Computed values

With GFN1-xTB (tight binding), we obtain for GaInN<sub>2</sub> (P3m1) (+2.4% biaxial strain in the (0001) plane) an E(ε) − E(0) of 8.159 meV/atom and an average in-plane stress (tensile positive) of 3.555 GPa.

Calculations on trigonal selenium with HSE06@PBE yield a theoretical electronic band gap of 0.98 eV. Experimentally, Se (P3221) has a band gap of 1.8 eV (hexagonal selenium, quoted experimental value).

Calculations on S (sulfur) (P3<sub>2</sub>21) (at 4.5 GPa) with GGA-PBEsol (remark: doubtful) yield an a of 3.771 Å and a cell length c of 4.495 Å.

With r²SCAN, we obtain for SnGeO4 (F-43m) a CBM effective mass of 0.32 m_e.

Calculations on MoWN<sub>2</sub> (P-3m1) with PET-OMat-S (machine-learned potential) (remark: without LO-TO splitting) yield a highest Γ-point phonon frequency of 567 cm^-1.

Calculations on Nb<sub>3</sub>TaS<sub>8</sub> (P2/m) (+1.5% biaxial strain in the (001) plane, other dimensions held) with GFN1-xTB (tight binding) (remark: doubtful: this method may have relaxed the cell to another structure than the given one) yield an electronic density of states near the Fermi level (within about 0.4 eV) of 1.198 states/eV per atom, an E(ε) − E(0) of 4.866 meV/atom and an average in-plane stress (tensile positive) of 2.844 GPa.

Calculations on Mo<sub>2</sub>S<sub>3</sub>Te (P3m1) (+1.5% uniaxial strain along [0001]) with PBE+D3(BJ) yield an atomic volume of 19.0 Å^3/atom.

Calculations on Re (rhenium) (P6<sub>3</sub>/mmc) (+2% uniaxial strain along [0001]) with GGA-PBEsol (remark: without LO-TO splitting) yield a highest Γ-point phonon frequency of 166 cm^-1.

With PET-OMAD-S (machine-learned potential), we obtain for ZnPb<sub>6</sub>Se<sub>7</sub> (R-3m) (+2.4% uniaxial strain along [0001]) an atomic volume of 26.9 Å^3/atom.

Calculations on GaCuF<sub>4</sub> (Cmmm) with PW91 (remark: doubtful) yield an electronic density of states near the Fermi level (within about 0.2 eV) of 0.240 states/eV per atom.

With r2SCAN+D3(BJ), we obtain for MoW<sub>2</sub>S<sub>6</sub> (P3m1) (+3% biaxial strain in the (0001) plane) a lowest zone-center optical phonon frequency (negative if imaginary) of 22.28 cm^-1.

With GGA-PBEsol, we obtain for HfSiO4 (Fmmm) (+2.4% biaxial strain in the (100) plane) an average in-plane stress (tensile positive) of 3.040 GPa.